Computed values

tetragonal HfO2; r2SCAN; compression modulus: 203 GPa; vs experiment: HfO2 (PbCl2 type, Pnma): bulk modulus = 340 GPa
WSiC2 (R3m); PET-OMat-S (machine-learned potential); compression modulus: 216 GPa
GaAlNP (Pmm2, #25); PBE; compression modulus: 112 GPa
Fe3Co3Ni2 (Pmmm, #47); EAM (force field); compression modulus: 151 GPa
SnGeF8 (C2/m, #12); PBE+D3(BJ); compression modulus: 38 GPa
beta-GeTe; PBE; compression modulus: 48 GPa; vs experiment: GeTe (R3m): bulk modulus = 49.9 GPa
SrMgCuBi2 (P3m1); MACE-MPA-0 (machine-learned potential); compression modulus: 39 GPa
Sr4GeBr4 (P-43m); PET-OMat-S (machine-learned potential); compression modulus: 23 GPa
Ag (Fm-3m, #225); PET-OMAD-S (machine-learned potential); compression modulus: 113 GPa; vs experiment: bulk modulus = 101.2 GPa (single crystal, from literature single-crystal elastic constants)
CdS (P63mc), on the lattice of CdSe; LDA; compression modulus: 36 GPa; vs experiment: unstrained CdS (hexagonal, P63mc): bulk modulus = 59 GPa (293 K, polycrystal average from single-crystal data)
Pb2TiCrO6 (P4/mmm); SevenNet-l3i5 (machine-learned potential); compression modulus: 154 GPa
Ca2SSe (P-6m2, #187); LDA; compression modulus: 49 GPa
alpha-Ti (P63/mmc); GFN1-xTB (tight binding); compression modulus: 153 GPa; vs experiment: bulk modulus = 107 GPa (hcp, polycrystal)
Sn3SiSe8 (C2/m, #12); PET-MAD-S 1.6 (machine-learned potential); compression modulus: 46 GPa
LiNbTeO6 (R3); PBE; compression modulus: 109 GPa
Cs4CdAsP (R3m); PET-OMat-S+D3(BJ) (machine-learned potential); compression modulus: 13 GPa
MgZnO2 (P-6m2, #187); PBE; compression modulus: 131 GPa
HfTaVN3 (P3m1); PET-OMat-S (machine-learned potential); compression modulus: 258 GPa
InGaS2 (R3m, #160); PBE+D3; compression modulus: 32 GPa
cubic perovskite RbCuF3; PET-OMat-S (machine-learned potential); compression modulus: 69 GPa
Nb (Im-3m, #229); LDA; compression modulus: 191 GPa; vs experiment: bulk modulus = 170.3 GPa (bcc, polycrystal, 298 K)
Li7TaO6 (R3, #146); PET-OMAD-S (machine-learned potential); compression modulus: 97 GPa
Pd5NiGe3 (Amm2, #38); SevenNet-l3i5 (machine-learned potential); compression modulus: 152 GPa
Al4HfC4 (P-3m1, #164); SevenNet-l3i5 (machine-learned potential); compression modulus: 175 GPa